{"compound": "alpha-potassium hydrogen fluoride", "method": "HISS", "theoretical direct band gap [eV]": 10.54}
{"compound": "NiSc", "space_group": "Cmcm", "method": "r²SCAN", "mean atomic volume [Å^3/atom]": 16.3, "lab value": "NiSc (Pm-3m): volume 15.94 Å³/atom (diffraction)"}